Crystal	Symmetry	Case	measured	Method	Average volume per atom [Å³/atom]
Mg2O6ScTa	Fm-3m	-	-	LDA	12
TiPd4AlI2	Imm2	+2.4% biaxial strain in the (001) plane	-	PBE+D3(BJ)	20
TaNbO5	P21/m	-0.8% biaxial strain in the (001) plane	-	GGA-PBE	14
Lu4InNbO10	Cc	-	-	SevenNet-0+D3(BJ) (machine-learned potential)	15
fcc Cu	-	under an applied pressure of 3 GPa	Cu (Fm-3m) at ambient pressure: volume = 11.81 Å³/atom (diffraction)	LAK	12
Se4WZr	P3m1	-	-	r2SCAN+rVV10	23
ordered PtS0.75Se1.25	P3m1	(0001) in-plane biaxial strain of +2.4%	-	r2SCAN+D3(BJ)	20
K3Sb	P63/mmc	-	volume = 42.02 Å³/atom (diffraction)	SevenNet-l3i5 (machine-learned potential)	44